r2SCAN+rVV10 run on Nb3SeS3 (P21/m) finished: total magnetic moment per atom = 0.00 μ_B/atom
r2SCAN meta-GGA run on Y3SnN (Pm-3m) finished: total magnetic moment per atom = 0.00 μ_B/atom
r2SCAN meta-GGA run on Mn3GaC (Pm-3m) finished: total magnetic moment per atom = 0.00 μ_B/atom; vs experimental value: saturation moment per atom 0.6622 μB (powder, in a saturating field, 4.2 K, high-field magnetisation)
r2SCAN+rVV10 run on SnTe (Pm-3m) finished: total magnetic moment per atom = 0.00 μ_B/atom
r2SCAN+rVV10 run on Y5Te8 (C2/m) finished: total magnetic moment per atom = 0.00 μ_B/atom
r2SCAN+rVV10 run on Ca3Ag6Sn5 (Immm) finished: total magnetic moment per atom = 0.00 μ_B/atom
r2SCAN meta-GGA run on Ti4BN3 (Cmcm) finished: total magnetic moment per atom = 0.00 μ_B/atom
r2SCAN meta-GGA run on V5Al2C3 (R-3m) finished: total magnetic moment per atom = 0.00 μ_B/atom